## fcc Ta
DFT-r2SCAN results
density of states within about 0.2 eV of the Fermi energy: 1.107 states/eV per atom
average v$_F$: 5.850 10⁵ m/s

## BaSrNiAsO6 in F-43m, +2% uniaxial strain along [001]
PET-MAD-S 1.6 (machine-learned potential) results
E$_{strained}$ − E$_{unstrained}$: 0.867 meV/atom
uniaxial normal stress (compression negative): 0.663 GPa

## spinel ZnGa2O4 in Fd-3m, +1.2% uniaxial strain along [111]
DFT-r2SCAN results
computed E$_g$^dir: 3.207 eV

## SrCaSn2O6 in Fm-3m
rigid-ion Morse (force field) results
minimum optical phonon frequency ω$_{min}$ at the Γ point (imaginary modes negative): -165.3 cm⁻¹

## In$_2$GaAl$_3$N$_6$ in #8
PBE0@PBE results
computed energy gap: 3.3 eV

## wurtzite GaAs in #186, [11$\bar{2}$0] axis strained uniaxially by +1.2%
PET-OMAD-S (machine-learned potential) results
atomic volume: 23 A^3/atom
measured: unstrained GaAs (F-43m): volume 22.59 Å³/atom (diffraction)

## SnSi2O6 in C2
rSCAN results
computed energy gap: 4.0 eV

## Cs$_2$PbS$_3$ in #63
DFT-PBEsol results
computed E$_g$^dir: 0.535 eV

## CaMn2As2 in P-3m1, +2% biaxial strain in the (0001) plane, other dimensions held
rSCAN results
net magnetization: 0.0 μB per atom

## W4S7Se in P3m1, at 2 GPa
TASK results
computed energy gap: 0.9 eV

## delta-NbN, external pressure of 5 GPa
DFT-PBE results
a: 4.400 Å
D$_{calc}$: 8.339 g cm⁻³
mean distance to the closest neighbouring atom: 2.200 Å
distance from nitrogen to the closest atom in its first coordination shell: 2.200 Å
distance from nitrogen to the furthest atom in its first coordination sphere: 2.200 Å
(V − V$_0$)/V$_0$: -1.557 %
measured: NbN (B1 (NaCl), Fm-3m) at ambient pressure: density 8.43 g/cm³; NbN (cubic, Fm-3m) at ambient pressure: a = 4.39 Å (298 K)

## TiO2 in Pnma, -3% biaxial strain in the (001) plane
DFT-PBEsol results
atomic volume: 16 A^3/atom
measured: unstrained TiO2 (P42/mnm): volume 10.41 Å³/atom (diffraction)

## Ti$_3$Ru$_2$Al$_3$ in #25
DFT-r2SCAN results
remark: doubtful: it includes the strain energy of another functional's geometry
ΔE$_f$: -0.5 eV atom⁻¹

## Ni2SSe in P-4m2
DFT-PBEsol results
density of states within about 0.4 eV of the Fermi energy: 1.054 states/eV per atom

## Hf$_2$Zn in #139
DFT-r2SCAN results
density of states within about 0.2 eV of the Fermi energy: 0.625 states/eV per atom
average v$_F$: 4.434 10⁵ m/s

## InTe, two-dimensional (2D) nanosheet, uniaxial strain of +1% in the sheet plane, transverse to the shortest primitive vector
GLLB-SC results
computed E$_g$^dir: 2.223 eV